compound & space group & theory & remark & calculated band gap [eV] & lab value \\
\hline
orthorhombic InS & Pnnm & DD-r2SCANH with spin-orbit coupling & - & 1.81 & band gap 2.07 eV (orthorhombic, 4.2 K) \\
trigonal Y$_3$Ta$_7$O$_{22}$ & P312 & HSE06 & - & 5.31 & - \\
Ti3Cr2Si3 & C2/m & r2SCAN & - & 0.00 & - \\
Ca2Re3O12 & C2/c & r2SCAN & - & 0.00 & - \\
Ba4Sr12LaAsS16 & I4/m & r2SCAN+rVV10 & - & 1.20 & - \\
tetragonal TiV$_2$Tc$_2$Co & P4$_2$/mmc & r2SCAN & - & 0.00 & - \\
orthorhombic Y$_2$AlCr$_2$F$_{15}$ & Pba2 & HSE06 & - & 5.22 & - \\
Ba2InBi2F & P212121 & r2SCAN+rVV10 & - & 0.91 & - \\
hexagonal RbZnSb & P6$_3$/mmc & HSE06 & - & 1.26 & - \\
orthorhombic zinc orthosilicate & Pbca & HSE06 & - & 4.61 & Zn2SiO4 (willemite, R-3): band gap 5.4 eV \\
NaMg2InTe4 & I-42m & HSE06 & - & 2.67 & - \\
chalcopyrite-type CuPN$_2$ & - & an optimally tuned hybrid with spin-orbit coupling & - & 3.76 & - \\
rhombohedral In$_4$TeSe$_3$ & R-3m & HSE06 & - & 1.03 & - \\
monoclinic Fe$_4$Ni$_{15}$Ge & Cm & r2SCAN & - & 0.00 & - \\
CdBeSi2N4 & I-4 & HSE06 & - & 4.45 & - \\
rhombohedral indium zinc sulfide & R3m & HSE06 & - & 1.10 & optical gap 2.99 eV (from a fit that assumes a direct allowed transition, at 91 K, by optical absorption, on a single crystal) \\
Ge15Si2 & F-43m & HSE06 & - & 1.47 & - \\
monoclinic BeGa$_2$SiN$_4$ & Pc & HSE06 & - & 5.11 & - \\
hexagonal TmHfN$_2$ & P6$_3$/mmc & r2SCAN & 4f levels left out & 0.00 & - \\
orthorhombic MgZnSiO$_4$ & Pnma & HSE06 & - & 5.56 & - \\
monoclinic LiAs$_3$O$_8$ & P2$_1$/c & HSE06 & - & 3.01 & - \\
Na5AuO3 & Ibam & HSE06 & - & 3.33 & - \\
tetragonal CsTlMgSnO$_4$ & P4/nmm & HSE06 & - & 0.46 & - \\
CdZnIn4Se4S4 & Pm & DD-r2SCANH with spin-orbit coupling & - & 1.89 & - \\